First-principles data

1. magnesium hafnate in R-3, No. 148: SevenNet-l3i5 (machine-learned potential) mean atomic volume 11.7 Å³ per atom
2. Au2Ga in P6_3/mmc, No. 194: r2SCAN formation energy from the elements -0.12 eV/atom
3. WCu5 in R32, No. 155: r2SCAN (remark: doubtful: the cells may be in different spin or electronic states, so their differences needn't come from the stated change) ρ_0λ along c 24.38 10⁻¹⁶ Ω m²
4. Ba2SrInC in P4/mmm, No. 123, on the lattice of Ba2SrInO: MS-PBEl theoretical E_g 0.00 eV
5. scandium orthovanadate in P2/c, No. 13: PET-OMAD-S (machine-learned potential) (remark: without LO-TO splitting) highest optical phonon frequency at Γ 838 cm⁻¹; vs measured: ScVO4 (I41/a): highest zone-centre phonon = 826.1 cm⁻¹ (powder, Raman)
6. Ba3HfZr2O9 in P-3m1, No. 164, +1.12% shear strain between [0001] and [11-20]: MACE-MPA-0 (machine-learned potential) frequency of the lowest Γ-point optical mode (negative values denote imaginary frequencies) 82.01 cm⁻¹
7. CoIrNi4Cu2 in I4/mmm, No. 139: PBEsol mean atomic volume 11.1 Å³ per atom
8. B8 baria, -2% biaxial strain in the (10-10) plane: r2SCAN theoretical E_g 2.85 eV; vs measured: unstrained BaO (Fm-3m): band gap = 4.2 eV (single crystal)